DFT results

formula  space group  system  observed  functional  remark  result
lithium calcium aluminium fluoride (LiCAF)  -  +0.75% biaxial strain in the (0001) plane  unstrained LiCaAlF6 (P-31c): optical gap 11.07 eV (VUV absorption edge at 112 nm)  HSE06@PBE  -  calculated smallest direct gap 10.16 eV
In2Ga2Se3Te  P3m1  -4.5% biaxial strain in the (0001) plane  -  PBE+D3  -  volume per atom 27 Å3/atom
Co₃NiSi₄  R3  -  -  rSCAN  doubtful: it includes the strain energy of another functional's geometry  ΔH_f -0.5 eV/atom
ZrSSe  -  isolated sheet  -  DFT (LDA)  doubtful  electron affinity 5.7 eV
YAlN₂  P4/mmm  -  -  DFT (PBEsol)  -  K_0 186 GPa
elemental sodium  Im-3m  -  C44 4.19 GPa (single crystal, 299 K, low reliability), Poisson's ratio 0.34  PBE+D3(BJ)  -  elastic tensor component C44 7.16 GPa; isotropic Poisson ratio (VRH) 0.330
CoNi4Si10  I4/mmm  -2% uniaxial strain along [100]  -  GFN1-xTB (tight binding)  -  volume per atom 15 Å3/atom
t-hafnium(IV) oxide  -  -1% biaxial strain in the (110) plane  unstrained HfO2 (P21/c): volume 11.53 Å³/atom (diffraction)  WC  -  volume per atom 11 Å3/atom
BaCaHf2O6  P4/mmm  -  -  SevenNet-l3i5 (machine-learned potential)  -  lowest zone-center optical phonon frequency (negative if imaginary) -132.8 cm-1
BaFe₂P₂O₈  P-1  +1.6% uniaxial strain along [010]  -  SevenNet-l3i5 (machine-learned potential)  doubtful  strain energy 1.010 meV atom⁻¹; uniaxial stress (+ tensile, − compressive) 1.639 GPa
SiGe  P3m1  at 2 GPa  -  SCAN  -  calculated smallest direct gap 0.758 eV
PtCo₁₁  Pmm2  at 10 GPa  -  DFT (PBEsol)  -  calculated band gap 0.0 eV